First-principles data

At the vdW-DF level, a Pt₂Ru₅(010) slab (Immm, orthorhombic) (5.7 Å film) shows an E_vac − EF of 4.8 eV. According to DFT (PBEsol), a (110) film of ZrNi2Ga (about 8 Å thick, with Ge for the outermost Ga) has an E_vac − EF of 3.8 eV. At the HSE06 hybrid DFT level, an AlCuV(001) slab (P4/nmm, tetragonal) (8.4 Å film) (remark: doubtful) shows an E_vac − EF of 4.5 eV. According to BEEF-vdW, the (10-11) surface of Ti2Au2C (R-3m) (10.5 Å film) has an E_vac − EF of 4.0 eV. According to v2-sregTM, a CaCuO₂(110) slab (Cmmm, orthorhombic) (18.9 Å film) has an E_vac − EF of 5.7 eV. At the SOGGA level, an Ag₂Pt₃(10-10) slab (P-3m1, trigonal) (9.5 Å film) shows an E_vac − EF of 4.8 eV. At the HSE06 hybrid DFT level, an Al₅Ga(11-20) slab (P-6m2, hexagonal) (7.1 Å film) shows an E_vac − EF of 4.1 eV. At the HSE06 hybrid DFT level, an Al₅Co₂Ni₂Ru(11-20) slab (Cm, monoclinic) (6.1 Å film) shows an E_vac − EF of 4.8 eV. At the DFT (PBEsol) level, a GePd₅PtSi₂(010) slab (Amm2, orthorhombic) (16.7 Å film) shows an E_vac − EF of 4.8 eV. According to HSE06 hybrid DFT, a film with its surfaces parallel to the (10-10) planes of BaInRh₂ (about 12 Å thick (on the ordered crystal's own axes), with Co for the outermost Rh) (remark: doubtful) has an E_vac − EF of 3.0 eV. According to SOGGA, a film with its surfaces parallel to the (001) planes of InTi (about 10 Å thick ({10-10} on the underlying hexagonal axes), with Ga for the outermost In) has an E_vac − EF of 4.6 eV. At the r²SCAN+D3(BJ) level, an ultrathin sheet of CrS₅SeTa₂ (Cm, monoclinic) (2 layers) (remark: doubtful) shows an E_vac − EF of 5.8 eV. At the HSE06 hybrid DFT level, an AuPdSn₂Sr(100) slab (P4/nmm, tetragonal) (7.0 Å film) shows an E_vac − EF of 3.8 eV. According to HSE06 hybrid DFT, a GeLaPd₂Sb(110) slab (P4/nmm, tetragonal) (8.9 Å film) has an E_vac − EF of 4.2 eV. At the HSE06 hybrid DFT level, the (001) surface of Sc2TiNbGe2 (P-4m2) (22.0 Å film) shows an E_vac − EF of 2.8 eV. At the r2SCAN meta-GGA level, a BCoLaN(100) slab (P4/nmm, tetragonal) (5.5 Å film) shows an E_vac − EF of 3.1 eV. According to r2SCAN meta-GGA, an IrNi₅(010) slab (Cm, monoclinic) (6.4 Å film) has an E_vac − EF of 4.5 eV. At the r2SCAN meta-GGA level, an AgMgPdY(110) slab (F-43m, cubic) (7.2 Å film) shows an E_vac − EF of 3.5 eV. According to DFT (PBEsol), the (10-10) surface of Sc2Au4ZnGa (R-3m) (5.3 Å film) has an E_vac − EF of 4.4 eV. At the DFT (PBEsol) level, the (101) surface of Ni5Ga4Al (P4/mmm) (8.5 Å film) shows an E_vac − EF of 4.7 eV. At the r²SCAN+rVV10 level, an AlHf₂MgNi₄(10-10) slab (P-3m1, trigonal) (10.7 Å film) shows an E_vac − EF of 3.9 eV. At the DFT-LDA level, an Al₃CuGe₂Mg₃(10-10) slab (P-62m, hexagonal) (5.8 Å film) (remark: doubtful) shows an E_vac − EF of 4.3 eV. At the r²SCAN+SOC level, an AlNb₂Ta(110) slab (P4/mmm, tetragonal) (11.9 Å film) shows an E_vac − EF of 4.7 eV. According to r2SCAN meta-GGA, an ultrathin sheet of triniobium octabromide (remark: doubtful) has an E_vac − EF of 4.5 eV. According to HSE06 hybrid DFT, a film with its surfaces parallel to the (100) planes of HfIr₂Sc (about 9 Å thick ({110} on the underlying cubic axes), with Rh for the outermost Ir) has an E_vac − EF of 4.1 eV. At the PBEsol+SOC level, the (0001) surface of CoNi2 (P-3m1) (6.0 Å film) shows an E_vac − EF of 5.0 eV. According to PBEsol+SOC, an Os₂PuSi₂(100) slab (I4/mmm, tetragonal) (4.1 Å film) has an E_vac − EF of 4.4 eV. At the HSE06 hybrid DFT level, an Ag₂CuSnTe₄(100) slab (I-42m, tetragonal) (6.1 Å film) shows an E_vac − EF of 5.3 eV. At the TM level, an Ag₂CuMg(100) slab (I4/mmm, tetragonal) (10.0 Å film) shows an E_vac − EF of 4.1 eV. At the r²SCAN+SOC level, an Al₄CoPt₂(0001) slab (R-3m, rhombohedral) (6.8 Å film) shows an E_vac − EF of 4.5 eV. According to v2-sregTM, a fcc iridium(311) slab (10.4 Å film) has an E_vac − EF of 5.3 eV. Measurements on Ir (Fm-3m) find a work function of 5.67 eV (one particular crystal face). At the r2SCAN meta-GGA level, a L12 Pt₃Ti(311) slab (5.9 Å film) shows an E_vac − EF of 4.8 eV. When Pt3Ti (Pm-3m) is measured, the work function is 5.02 eV (single crystal, (111) face, ultraviolet photoelectron spectroscopy).